- AlB4HfTa2 in P63/mmc: DFT-r2SCAN volume per atom 11 Å³/atom
- Mo2GeB2 in Pmmn: DFT-r2SCAN volume per atom 11 Å³/atom
- O3PtTe in C2/m: HSE06+D3 volume per atom 13 Å³/atom
- AuPt2Se6 in C2/m: r2SCAN+rVV10 volume per atom 21 Å³/atom
- MgO6Si2V in C2/c: DFT-r2SCAN volume per atom 10 Å³/atom
- CuLu15O56Ti16 in C2/m: DFT-r2SCAN volume per atom 11 Å³/atom
- Au2BaGa2Hf in P-6m2: r2SCAN+rVV10 volume per atom 22 Å³/atom
- IrLu2O6 in P42/mnm: DFT-r2SCAN volume per atom 13 Å³/atom
- Ir4Si4Zr3 in Immm: DFT-r2SCAN volume per atom 16 Å³/atom
- rhombohedral rubidium germanium iodide: r2SCAN+rVV10 volume per atom 41 Å³/atom; vs measured: RbGeI3 (Pm-3m): volume = 43.07 Å³/atom (diffraction)
- Cd3Pt5 in Cmmm: DFT-r2SCAN volume per atom 17 Å³/atom
- Ga3Ge3HNa4O13 in Cc: DFT-r2SCAN volume per atom 15 Å³/atom
- HfMgO5Sr2 in Ima2: DFT-r2SCAN volume per atom 15 Å³/atom
- MoO6Te in P21/c: r2SCAN+U volume per atom 12 Å³/atom
- Ba6O16Sn5 in I4/mmm: DFT-r2SCAN volume per atom 15 Å³/atom
- F6SrZn2 in P-31m: DFT-r2SCAN volume per atom 14 Å³/atom